DFT (PBEsol) predicts that monoclinic Ag₂CuAu₉ (C2/m) (under biaxial strain of +0.75% in the (100) plane) has a volume of 16.6 Å^3/atom.

HSE06 hybrid DFT gives orthorhombic ZnAlNO (Pmc2₁) a unit-cell edge length a of 3.149 Å, a b of 5.535 Å, a lattice parameter c of 5.089 Å, a mass density of 4.583 g/cm³ and a mean nearest-neighbour distance of 1.866 Å.

r2SCAN meta-GGA predicts that monoclinic B₅N₃As₂ (Cm) (under biaxial strain of -1% in the (001) plane) has a maximum first-shell bond length around arsenic of 2.064 Å and a strain component in the direction normal to (001) of 0.390 %.

HSE06 hybrid DFT predicts that hexagonal Ta₄V₃ (P6/mmm) (remark: without LO-TO splitting) has a highest Γ-point phonon frequency of 292 cm-1.

HSE06 hybrid DFT predicts that SrSn2Se3 (Immm) (-2.4% uniaxial strain along [010]) has a unit-cell edge length a of 4.340 Å, a b of 5.955 Å, a lattice parameter c of 13.05 Å, a mass density of 5.533 g/cm³, a mean nearest-neighbour distance of 2.978 Å and a minimum first-shell distance around Se of 2.977 Å.

DFT (PBEsol) predicts that Cd4Co (Ibam) has a ΔH_f of 0.16 eV per atom.

HSE06 hybrid DFT gives K2NiF4-type Sr₂SnO₄ (I4/mmm) (at p = 6 GPa) a theoretical smallest valence-to-conduction band gap at the same k-point of 5.345 eV and a hole conductivity effective mass (directional harmonic mean) of 1.326 mₑ. As measured, Sr2SnO4 (Cmce) at ambient pressure has an optical gap of 4.6 eV (roughly, at an unstated temperature, by optical absorption).

M06-HF predicts that tetragonal Pb₂Mg₂SSe₃ (P4mm) (at p = 4.5 GPa) has a theoretical band gap E_g of 5.86 eV.

r2SCAN meta-GGA predicts that orthorhombic K₂Pd₂CoS₄ (Fmmm) (ferromagnetic (010) sheets with alternating magnetization) has a net magnetization of 0.00 Bohr magnetons per atom.

PET-OMAD-S (machine-learned potential) predicts that triclinic Cu₂HgSiS₂TeSe (P1) has a ΔH_f of -0.29 eV per atom.

DFT-LDA predicts that VMo3Au2 (P1) has an average DOS within approximately ±0.2 eV of the Fermi level of 0.736 states/eV per atom.

AM05 gives hexagonal Cu₂AlGaO₄ (P6̄m2) a theoretical band gap E_g of 1.26 eV. Experiment gives CuAl0.5Ga0.5O2 (alloy, R-3m) a band gap of 2.84 eV (optical absorption).

r2SCAN meta-GGA predicts that tetragonal Cs₂InF₅ (P4/mmm) (+1.5% equibiaxial strain in (001), other strain components zero) has an elastic strain energy of 0.354 meV per atom and an average in-plane stress (σ_xx + σ_yy)/2 (tensile > 0) of 0.535 GPa.

MACE-MPA-0 (machine-learned potential) predicts that Mg6SnO8 (Fm-3m) (-0.75% biaxial strain in the (001) plane) has an elastic strain energy of 0.824 meV per atom and an average in-plane stress (σ_xx + σ_yy)/2 (tensile > 0) of -1.647 GPa.

r2SCAN meta-GGA predicts that tetragonal FeCo₂PdNi₄ (P4̄m2) has a net magnetization of 1.23 Bohr magnetons per atom.

PBEsol+D3(BJ) gives tetragonal Mg₃LiCu₂ (P4/mmm) (remark: doubtful: it includes the strain energy of another functional's geometry) a ΔH_f of -0.05 eV per atom.